First-principles data

We ran LDA on the (100) face of Sc2Zn (space group No. 139) (4.9-Å-thick slab) and found that its density of states within about 0.2 eV of the Fermi level is 1.533 states/eV per atom.
When a (010) film of Al2Cu (about 8 Å thick ({110} on the underlying cubic axes), with Ru for the outermost Cu) is calculated with LDA (remark: doubtful), the density of states within about 0.2 eV of the Fermi level is 0.394 states/eV per atom.
When B_N in Z phase (NbCrN) (substituted fraction x = 1/8) is calculated with HSE, the density of states within about 0.4 eV of the Fermi level is 0.267 states/eV per atom.
We ran r2SCAN+SOC on a neutral In vacancy in Au9CuIn2 (space group P4/mmm) (24-atom cell, from the pure elements) (remark: doubtful: it includes the strain energy of another functional's geometry) and found that its formation energy is 0.79 eV.
We ran rev-vdW-DF2 on Y substituting for Ba in BaTeSe2 (space group P4mm) (1 in 8) (remark: doubtful: it includes the strain energy of another functional's geometry) and found that its substitution energy is 1.01 eV.
We ran HSEsol on W_Co (6-fold site) in Hf4Co7Ge6 (space group No. 229) (substituted fraction x = 1/14) and found that its density of states within about 0.4 eV of the Fermi level is 0.274 states/eV per atom.
We ran vdW-DF3-opt2 on the (311) face of L12 AuCu3 (space group No. 221) (4.5-Å-thick slab) (remark: doubtful: it includes the strain energy of another functional's geometry) and found that its surface energy is 1.63 J/m².
When barium titanate (space group No. 15) is calculated with HSE, the volume is 17.9 Å³ per atom. In the lab, BaTiO3 (R3m) shows a volume of 12.84 Å³/atom (diffraction).
We ran PET-OMat-S (machine-learned potential) on the (001) face of SrNi2Ga2 (space group No. 70) (9.4-Å-thick slab) and found that its surface energy is 1.23 J/m².
When YMnGe (space group No. 62) is calculated with vdW-DF-C09, the density of states within about 0.4 eV of the Fermi level is 0.799 states/eV per atom and the largest spin moment on one atom is 2.971 μB.
When the (10-10) face of TiCoSn (space group No. 194) (11.4-Å-thick slab) is calculated with LDA, the work function is 5.00 eV.
We ran r2SCAN+SOC on Bi_Sb in Ni2AuInSb (space group No. 156) (substituted fraction x = 1/6) and found that its density of states within about 0.4 eV of the Fermi level is 0.426 states/eV per atom.
When the (101) face of Ti2Ge (space group No. 140) (7.8-Å-thick slab) is calculated with HISS (remark: doubtful: it includes the strain energy of another functional's geometry), the surface energy is 2.08 J/m².
We ran HSE on the (001) surface of TiNi4P2 (space group P42/mnm) (3.5 Å film) and found that its calculated band gap is 0.00 eV.
We ran GGA-PBEsol on SrCa4Ag2 (space group P21/m) and found that its lowest optical phonon at the zone centre (negative if imaginary) is 33.81 cm⁻¹.
We ran r²SCAN on MnFe2Co3 (space group Cmmm) (remark: doubtful: it includes the strain energy of another functional's geometry) and found that its formation energy is -0.06 eV per atom.
When triuranium octoxide (space group No. 65) is calculated with GGA-PBEsol, the volume is 14.9 Å³ per atom. Experiment gives U3O8 (C222) a volume of 15.08 Å³/atom (diffraction).
When a neutral Cr vacancy (next to 10 Al and 4 Cr) in CrAl (space group Pnma) (32-atom cell) is calculated with PBEsol+DMFT, the largest lasting moment of a d shell in the paramagnet is 0.811 μB and the largest instantaneous moment of a d shell is 2.215 μB.
We ran PET-OMat-S (machine-learned potential) on MnFe3Co2 (space group No. 65) and found that its volume is 11.5 Å³ per atom.
We ran optB88-vdW on the (100) face of ZrAg5 (space group No. 12) (13.1-Å-thick slab) and found that its calculated band gap is 0.00 eV.
When Zr2CoGa3 (space group No. 194) is calculated with HSE, the density of states within about 0.4 eV of the Fermi level is 0.668 states/eV per atom.
When the (11-20) surface of Mg2SeTe (space group P3m1) (8.8 Å film) is calculated with GGA-PBEsol, the surface energy is 0.35 J/m².
We ran SG4 on In_Ge (site 4 of 4) in Ge4C (space group No. 2) (substituted fraction x = 1/24) and found that its density of states within about 0.4 eV of the Fermi level is 0.108 states/eV per atom.
When F_i^{×} in ordered Li3As0.5Sb0.5 (space group No. 187) (24-atom supercell, elemental reference states) is calculated with SevenNet-l3i5 (machine-learned potential), the formation energy is -4.14 eV.